DFT results

Q: What does r2SCAN+rVV10 give for F6 Ra1 Sr2(100) (I4/mmm) (4.2 Å thick layer)?
A: The computed direct band gap is 6.405 eV.

Q: What does DFT-r2SCAN give for Ca1 O2 Zn1(001) (Pnma) (16.0 Å thick layer)?
A: The computed direct band gap is 2.045 eV.

Q: What does DFT-HSE06 give for Hg1 Se2 Te3 Zn4 (R3m)?
A: The computed direct band gap is 0.632 eV.

Task: estimate the DFT-HSE06 result for InAsO4 (I41/amd).
Answer: computed direct band gap 3.845 eV

Task: estimate the N12-SX result for Ba1 Cu1 Sb1(11-20) (P63/mmc) (9.1 Å thick layer).
Answer: computed direct band gap 1.240 eV

Task: estimate the HISS+SOC result for Al2 O6 Pb1 Zr1(11-20) (P-3m1) (6.9 Å thick layer).
Answer: computed direct band gap 3.224 eV

Q: What does DFT-HSE06 give for Ag2 Cd1 Ge1 Se1 Te3(010) (Cm) (13.3 Å thick layer)?
A: The computed direct band gap is 1.138 eV.

Task: estimate the HSE12 result for the (110) surface of WTiO4 (I41md) (7.1 Å film) (remark: doubtful).
Answer: computed direct band gap 0.694 eV

Task: estimate the DFT-HSE06 result for O4 Ta1 Y1(100) (Pmn21) (3.5 Å thick layer).
Answer: computed direct band gap 5.304 eV
Experimentally, bulk O4 Ta1 Y1 (C2/c) has an optical gap of 5.0 eV (single crystal, absorption edge from Tauc plots of polarized transmittance).

Q: What does HSE12s give for a sheet of Hf2TiS4Se2 (C2/m) (2 layers)?
A: The computed direct band gap is 1.210 eV.

Task: estimate the DFT-PBEsol result for Br1 Sb1 Sr2(11-20) (R-3m) (7.1 Å thick layer).
Answer: computed direct band gap 0.394 eV

Q: What does DFT-HSE06 give for the (100) surface of Tl2PdHgCl6 (C2/m) (10.3 Å film)?
A: The computed direct band gap is 3.094 eV.

Task: estimate the HSEsol result for Au2 Rb2 Se1 Te1(010) (Amm2) (7.0 Å thick layer) (remark: doubtful: the cells may differ in a second way, such as a distortion that only some of them made, so their differences needn't come from the stated change).
Answer: computed direct band gap 2.553 eV

Task: estimate the MS-B86bl result for the (100) surface of SnSi3 (Pmmn) (8.1 Å film, hydrogen-capped).
Answer: computed direct band gap 1.583 eV

Task: estimate the DFT-PBEsol result for the (010) surface of In2GaSb3 (Imm2) (20.3 Å film).
Answer: computed direct band gap 0.177 eV

Task: estimate the DFT-PBEsol result for Ga2 S3(010) (Cm) (5.5 Å thick layer).
Answer: computed direct band gap 1.361 eV
Experimentally, bulk Ga2 S3 (Cc) has a band gap of 3.2 eV.

Q: What does DFT-HSE06 give for Al2 As1 P1(110) (I-42d) (3.9 Å thick layer)?
A: The computed direct band gap is 2.952 eV.

Q: What does HISS give for a (100) film of KCuO2 (about 9 Å thick, with Na for the outermost K)?
A: The computed direct band gap is 3.493 eV.

Q: What does DFT-PBEsol give for Ge5 S2 Se2 Te1(010) (Cm) (3.9 Å thick layer)?
A: The computed direct band gap is 0.976 eV.

Task: estimate the HISS result for Fe1 Ni1 Sn2 V2 (I-42d).
Answer: computed direct band gap 1.143 eV

Task: estimate the revTPSS result for Be2 N2 Sr1 (I4/mcm).
Answer: computed direct band gap 1.910 eV

Task: estimate the HISS result for the (001) surface of YBiO4 (P2/c) (10.9 Å film).
Answer: computed direct band gap 3.277 eV

Task: estimate the rVV10 result for a nanosheet of O8 P2 W1 (P-3m1) (2-layer slab).
Answer: computed direct band gap 1.662 eV

Task: estimate the DFT-HSE06 result for Cd1 Pb4 S3 Se2(11-20) (R3m) (6.2 Å thick layer) (remark: doubtful: the cell's symmetry or starting geometry may have kept it from a lower structure).
Answer: computed direct band gap 1.391 eV

Q: What does HISS give for the (110) surface of LiAlTe2 (I-42d) (6.7 Å film)?
A: The computed direct band gap is 2.861 eV.

Q: What does DFT-HSE06 give for Cu1 Na1 Te3 Zr1(100) (Pnma) (7.4 Å thick layer)?
A: The computed direct band gap is 0.590 eV.

Task: estimate the DFT-HSE06 result for Se1 Sn1 (I4/m).
Answer: computed direct band gap 1.797 eV
Experiment gives Se1 Sn1 (orthorhombic (GeS-type, Pnma)) a smallest direct gap of 1.07 eV (single crystal, 20 K, photoreflectance).

Q: What does DFT (LDA) give for O4 Sr1 Te1(100) (Pbcn) (8.4 Å thick layer)?
A: The computed direct band gap is 1.541 eV.

Task: estimate the HISS result for K2TeBr4I2 (C2/m).
Answer: computed direct band gap 2.954 eV

Task: estimate the HSE12s result for the (110) surface of HgSb2 (I41/amd) (8.2 Å film).
Answer: computed direct band gap 0.829 eV

Q: What does GAM give for Hf3 Pt2 Se10 (C2/m)?
A: The computed direct band gap is 0.685 eV.

Task: estimate the DFT (LDA) result for Pb3 S3 Se2 Sn2 (I4mm).
Answer: computed direct band gap 0.274 eV